Calculated properties

With PBEsol, we obtain for Y3GaC (Pm-3m) a cell volume per atom of 22.2 Å³ per atom.

With MS1, we obtain for SrMgZnN2 (I4mm) a cell volume per atom of 16.4 Å³ per atom.

With PBEsol, we obtain for LiTiIrSn (F-43m) a m_e* of 0.88 mₑ.

With PBEsol, we obtain for SrMgPt2Ga4 (Amm2) an electronic DOS in a window of about ±0.2 eV centered on the Fermi energy of 0.332 states/eV per atom, a G_VRH of 36.29 GPa, a Young's modulus (Voigt–Reuss–Hill average) of 94.63 GPa, a polycrystalline Poisson's ratio ν (Hill average) of 0.304, a longitudinal wave speed c_L in a polycrystal of 3.836 km s⁻¹ and an isotropic aggregate V_S of 2.036 km s⁻¹.

Calculations on ZrAuCuAl (F-43m) with r²SCAN yield an electronic DOS in a window of about ±0.2 eV centered on the Fermi energy of 0.330 states/eV per atom, an average band velocity magnitude at E_F of 6.852 10⁵ m/s, an unscreened plasma energy averaged over polarisation directions of 5.254 eV and a ρ × λ (directional average) of 13.51 10⁻¹⁶ Ω m².

Calculations on KTaO3 (potassium tantalate) (R-3) with PBEsol yield a frequency of the highest optical mode at Γ in the computed cell of 775.6 cm⁻¹.

Calculations on Sc3Hf (Immm) with HSE06 yield an electronic DOS in a window of about ±0.4 eV centered on the Fermi energy of 1.248 states/eV per atom.

With HSE06, we obtain for NbZr2C (Cmcm) (remark: without LO-TO splitting) an ω_max(Γ) of 513 cm⁻¹.

With r2SCAN+D3(BJ)-ATM, we obtain for Cs3Bi3Te2SSe3 (Cm) an orientationally averaged electronic relative permittivity ε_r,∞ of 8.438 and a static refractive index n(0) averaged over directions of 2.905.

Measurements on unstrained Mn3Ga (I4/mmm) find an ordered moment of 2 μB (powder, for Mn, neutron diffraction). With PBEsol, we obtain for D022-Mn3Ga (I4/mmm) (-2% uniaxial strain along [001]) an electronic DOS in a window of about ±0.2 eV centered on the Fermi energy of 0.886 states/eV per atom, an average band velocity magnitude at E_F of 2.738 10⁵ m/s, a spin polarization near the Fermi level of -47.75 %, a largest local magnetic moment (spin contribution) of 2.550 μB, a strain energy per atom of 1.609 meV per atom and a uniaxial stress (+ tensile, − compressive) of -1.858 GPa.

Calculations on Y2SbSe (R-3m) with r²SCAN yield an elastic stiffness constant C13 of 52.26 GPa, an elastic stiffness constant C33 of 110.5 GPa, an elastic stiffness constant C44 of 60.78 GPa, a polycrystalline Poisson's ratio ν (Hill average) of 0.245, a longitudinal wave speed c_L in a polycrystal of 4.708 km s⁻¹ and an isotropic aggregate V_S of 2.736 km s⁻¹.

Calculations on ordered BaCaSi0.5Ge0.5S4 (Pm) with r2SCAN+D3(BJ)-ATM yield a ΔH_f of -1.83 eV/atom.

With AM05, we obtain for ordered W0.2Mo0.8C (P-6m2) an electronic DOS in a window of about ±0.2 eV centered on the Fermi energy of 0.206 states/eV per atom.

Calculations on Sc2InN3 (Immm) (at 15 GPa) with B3PW91 yield a calculated minimum vertical band gap of 3.223 eV.

Calculations on ordered Sn0.1Si0.7Ge0.2 (Cm) with HSE12 yield a hole effective mass (harmonic mean over directions) of 0.207 mₑ and a SnGe9–SnSi9 mixing energy (Imm2 endmembers as reference) of 9.935 meV per atom.

With PBEsol, we obtain for TaTi2Al4 (I4/mmm) a ΔH_f of -0.27 eV/atom.